Computed values

Q: What does PBEsol give for CeCu₂Si₂ (space group I4/mmm, tetragonal)?
A: The lattice constant a is 4.033 Å, the lattice constant c is 9.709 Å, the density is 6.801 g/cm³ and the mean distance to the nearest neighbour is 2.506 Å.
Experimentally, it has a = 4.1, c = 9.91 Å (X-ray powder diffraction).

Task: estimate the PET-OMat-S (machine-learned potential) result for Pd$_{3}$Sn (space group Fm$\bar{3}$m).
Answer: formation energy -0.5 eV/atom

Q: What does GLLB-SC give for cubic cesium lead chloride (space group Pm$\bar{3}$m) (-1% (001) biaxial strain)?
A: The calculated band gap is 3.3 eV.

Q: What does LDA give for C$_{4}$H$_{11}$NO$_{2}$Te (space group Pmn2$_{1}$)?
A: The calculated smallest direct gap is 2.965 eV.